Calculated properties

HSE06 hybrid DFT gives K2AgNbS4 [Fddd] a computed least direct gap of 3.06 eV and a computed band gap with spin-orbit coupling of 3.06 eV.
HSE06 hybrid DFT predicts that CaAs2S4 [P1] has a computed least direct gap of 1.99 eV and a computed band gap with spin-orbit coupling of 1.93 eV.
r²SCAN+U predicts that Ba2CuUO6 [I4/m] has a computed least direct gap of 1.64 eV and a computed band gap with spin-orbit coupling of 1.44 eV.
HSE06 hybrid DFT gives BiRhO3 [C2/m] a computed least direct gap of 2.28 eV, a computed band gap with spin-orbit coupling of 1.54 eV and a computed least direct gap with spin-orbit coupling of 2.24 eV. Measurements on BiRhO3 (Pnma) find a band gap of 1.3 eV (powder, diffuse reflectance).
HSE06 hybrid DFT predicts that Ca(NH3)(H5BN)2 [P2_1/c] has a computed least direct gap of 6.12 eV and a computed band gap with spin-orbit coupling of 6.04 eV.
r²SCAN+rVV10 predicts that SeS [Fddd] has a computed least direct gap of 1.43 eV.
HSE06 hybrid DFT predicts that Sm(SeO3)Cl [Pnma] (remark: 4f levels left out) has a computed least direct gap of 6.11 eV.
HSE06 hybrid DFT gives LaTiF6 [Immm] a computed least direct gap of 3.13 eV.
r²SCAN+rVV10 gives TlNdBr4 [C2/c] (remark: 4f levels left out) a computed least direct gap of 4.03 eV, a computed band gap with spin-orbit coupling of 3.81 eV and a computed least direct gap with spin-orbit coupling of 3.98 eV.
HSE06 hybrid DFT predicts that PmBi2PuO8 [C2/m] (remark: 4f levels left out) has a computed least direct gap of 2.16 eV.
r2SCAN meta-GGA predicts that ZrRhSb [F-43m] has a computed least direct gap of 2.19 eV and a computed band gap with spin-orbit coupling of 1.25 eV.
HSE06 hybrid DFT gives MgAs2Se4 [C2/m] a computed least direct gap of 1.45 eV and a computed band gap with spin-orbit coupling of 1.23 eV.
HSE06 hybrid DFT gives Sr8Rh3RuO16 [I-4] a computed least direct gap of 1.01 eV.
HSE06 hybrid DFT gives ZnWF6 [R-3] a computed least direct gap of 2.14 eV.
HSE06 hybrid DFT predicts that MoBr6 [R-3] has a computed least direct gap of 0.78 eV, a computed band gap with spin-orbit coupling of 0.60 eV and a computed least direct gap with spin-orbit coupling of 0.60 eV.
HSE06 hybrid DFT gives Cs3Cu2HgCl9 [P-3m1] a computed least direct gap of 0.49 eV.
HSE06 hybrid DFT gives Cu2RhTeO6 [P-1] a computed least direct gap of 1.47 eV and a computed band gap with spin-orbit coupling of 1.47 eV.
GW (G0W0 from r²SCAN) gives CaSiTeO6 [P312] a computed least direct gap of 6.90 eV, a quasiparticle weight at valence top of 0.79, a quasiparticle weight at conduction bottom of 0.84, a computed band gap with spin-orbit coupling of 6.61 eV and a computed least direct gap with spin-orbit coupling of 6.90 eV.
HSE06 hybrid DFT gives trirutile-type LiFe2F6 a computed least direct gap of 0.90 eV.
r²SCAN+rVV10 predicts that Cs3Ca2H7 [Cmmm] has a computed least direct gap of 3.21 eV.
HSE06 hybrid DFT gives C28H18Eu2N4O16S2 [P-1] a computed least direct gap of 1.46 eV.
HSE06 hybrid DFT predicts that C7H14ClN10O6Pr [P-1] (remark: 4f levels left out) has a computed least direct gap of 5.34 eV.
HSE06 hybrid DFT predicts that Cs2PoO3 [P-3] has a computed least direct gap of 4.68 eV, a computed band gap with spin-orbit coupling of 4.42 eV and a computed least direct gap with spin-orbit coupling of 4.61 eV.
HSE06 hybrid DFT predicts that SrGdO(BO3) [Pnma] has a computed least direct gap of 5.70 eV.